Computed values

[PBE0] NaMnF3 (Pnma): theoretical min. direct gap = 5.79 eV
[G₀W₀@r2SCAN, plus r2SCAN's shift by spin-orbit coupling] scheelite LiYF4, with r2SCAN cell and atomic positions: theoretical min. direct gap = 12.52 eV [measured: optical gap 10.7 eV (single crystal, reflection spectra)]
[AM05] MnPS3 (C2/m) (remark: it relaxed far from the starting structure): theoretical min. direct gap = 1.15 eV [measured: band gap 3.0 eV]
[B3LYP] Cu2ZnGeSe4 (I-4), on the r2SCAN structure: theoretical min. direct gap = 1.26 eV [measured: band gap 1.38 eV (powder, diffuse reflectance)]
[HSE06 with spin-orbit coupling] rock-salt RbBr (Fm-3m), on the r2SCAN+rVV10 structure: theoretical min. direct gap = 5.36 eV [measured: band gap 7.4 eV (rocksalt)]
[r2SCANh] Ba2BiInS5 (Cmc2_1, No. 36), at the r2SCAN+rVV10 geometry: theoretical min. direct gap = 2.81 eV
[LC-ωPBE] alpha-V2O5 (Pmmn, No. 59), at the r2SCAN+rVV10 geometry: theoretical min. direct gap = 9.14 eV [measured: smallest direct gap 2.3 eV (powder, diffuse reflectance)]
[G₀W₀@r2SCAN] SnP2S6 (R3), on the r2SCAN+rVV10 structure: theoretical min. direct gap = 2.67 eV
[HSE] In4(P2S6)3 (P2_1/c, No. 14), at the r2SCAN+rVV10 geometry: theoretical min. direct gap = 2.62 eV
[G₀W₀@r2SCAN, plus r2SCAN's shift by spin-orbit coupling] calcite-type GaBO3, with r2SCAN cell and atomic positions: theoretical min. direct gap = 7.27 eV
[MS2] Na2ZnSn2S6 (Fdd2): theoretical min. direct gap = 2.18 eV [measured: band gap 2.71 eV (orthorhombic)]
[GGA-PBE] hydroxyl topaz (Al2SiO4(OH)2) (Pnma, No. 62): theoretical min. direct gap = 5.19 eV
[PBE+D3] DyVO4 (I4_1/amd, No. 141) (remark: 4f levels left out): theoretical min. direct gap = 2.93 eV [measured: band gap 3.65 eV (powder, diffuse reflectance)]
[HISS] PbFCl-type LaOCl, with r2SCAN cell and atomic positions: theoretical min. direct gap = 6.39 eV
[TASK] Cs2PdSe8 (I4_1/acd, No. 142), at the r2SCAN+rVV10 geometry: theoretical min. direct gap = 1.78 eV
[HSE] Bi2CdS4 (C2/m, No. 12), at the r2SCAN+rVV10 geometry: theoretical min. direct gap = 2.14 eV
[HSE] magnetoplumbite-type BaFe12O19: theoretical min. direct gap = 3.15 eV
[r2SCANh] C-type Gd2O3: theoretical min. direct gap = 4.90 eV [measured: Gd2O3 (C2/m): optical gap 5.1 eV (roughly, at an unstated temperature, by electron energy-loss spectroscopy, on a thinned polycrystal)]
[HSE] β-Cs2SO4: theoretical min. direct gap = 6.86 eV
[HSE] HgIn2S4 (Fd-3m, No. 227), with r2SCAN cell and atomic positions: theoretical min. direct gap = 1.69 eV [measured: smallest direct gap 1.75 eV (optical reflection)]
[HSE06+D3] hexagonal P4O10 (R3c): theoretical min. direct gap = 7.85 eV
[HSE06, corrected for spin-orbit coupling] beta-BeI2 (remark: it relaxed far from the starting structure): theoretical min. direct gap = 4.91 eV
[r2SCAN0] BaHgSe2 (Pmc2_1, No. 26), at the r2SCAN+rVV10 geometry: theoretical min. direct gap = 2.39 eV [measured: band gap 1.56 eV (optical diffuse reflectance spectroscopy)]
[rVV10] NaCl-type KI: theoretical min. direct gap = 3.63 eV [measured: band gap 6.0 eV (rocksalt)]